Computed values

DD-RSH-CAM predicts that a Bi substitutional on P (BiP) in chalcopyrite P<sub>2</sub>SnZn (doped with 12.5% bismuth) has a computed largest energy gap near the Fermi level of 0.810 eV and a computed energy gap between occupied and unoccupied states of 0.810 eV. When undoped P2SnZn (I-42d) is measured, the band gap is 1.68 eV.

HSE06 predicts that fergusonite-type EuO<sub>4</sub>Ta has a maximum atom-resolved spin moment of 5.964 μ_B.

r2SCAN gives a (100) slab of B<sub>2</sub>CY [No. 55] (slab thickness = 13.4 Å) a near-Fermi-level density of states (DOS, window half-width ≈ 0.2 eV) of 0.174 states/eV per atom.

r²SCAN+D3(BJ) predicts that a two-dimensional crystal of vanadium selenide (V<sub>2</sub>Se) [No. 129] (2 layers thick) has an energy of cleavage of 0.77 J/m².